Calculated properties

crystal	symmetry	case	functional	remark	result	observed
GaSb (gallium antimonide)	Pa-3, cubic	-	LDA	-	N(E) within ~0.4 eV of EF 0.199 states/eV per atom	-
Ca2Ni6P5	I4/mmm	at 6 GPa	revPBE	-	N(E) within ~0.4 eV of EF 0.530 states/eV per atom	-
zirconium iron silicide ZrFe6Si6	Cmmm, orthorhombic	uniaxially strained by +2.25% along [1-100]	PBE	doubtful	N(E) within ~0.4 eV of EF 0.828 states/eV per atom; largest atomic spin magnetic moment 1.417 Bohr magnetons; E(ε) − E(0) 5.290 meV atom⁻¹; uniaxial stress (tension positive) 5.841 GPa	-
indium gallium antimonide In6GaSb7	R3m, rhombohedral	(0001) biaxial strain, ε = -1.6%	r²SCAN	doubtful	N(E) within ~0.4 eV of EF 0.030 states/eV per atom	-
IrO2 (iridium oxide)	Pa-3, cubic	-	r²SCAN	-	N(E) within ~0.4 eV of EF 0.620 states/eV per atom	-
cubic SrVO3	Pm-3m	spins ferromagnetic	PBEsol	-	N(E) within ~0.4 eV of EF 0.329 states/eV per atom; spin polarization near the Fermi level 13.85 %	-
hafnium titanium vanadium oxide HfTi2VO8	P2, monoclinic	-	AM05	doubtful	N(E) within ~0.4 eV of EF 0.271 states/eV per atom; spin polarization near the Fermi level 91.11 %	-
titanium iron sulfide Ti4FeS8	C2/m, monoclinic	-	GFN1-xTB (tight binding)	doubtful: it relaxed to a cell whose proportions differ from the given one's by over 8%	N(E) within ~0.4 eV of EF 1.879 states/eV per atom	-
infinite-layer SrFeO2	-	AFM, alternating (100) planes	PBE	-	N(E) within ~0.4 eV of EF 0.514 states/eV per atom; largest atomic spin magnetic moment 2.916 Bohr magnetons; energy relative to the ferromagnetically initialized state 74.67 meV per Fe atom	SrFeO2 (P4/mmm): ordered moment 3.6 μB (for Fe, 10 K, neutron powder diffraction)
Cr2OSe	P-4m2, tetragonal	moments aligned ferromagnetically	SCAN	-	N(E) within ~0.4 eV of EF 0.263 states/eV per atom; spin polarization near the Fermi level 17.35 %; largest atomic spin magnetic moment 2.878 Bohr magnetons	-
CuSeS	Pca21	+3% biaxial strain in the (001) plane, other dimensions held	WC	-	N(E) within ~0.4 eV of EF 0.585 states/eV per atom; E(ε) − E(0) 17.88 meV atom⁻¹; average in-plane stress (σxx + σyy)/2 (tensile > 0) 5.022 GPa	-
Mo3IrO8	R-3	-2.4% biaxial strain in the (0001) plane	PBE	-	N(E) within ~0.4 eV of EF 0.368 states/eV per atom; spin polarization near the Fermi level 39.80 %; largest atomic spin magnetic moment 0.863 Bohr magnetons; average in-plane stress (σxx + σyy)/2 (tensile > 0) -13.59 GPa	-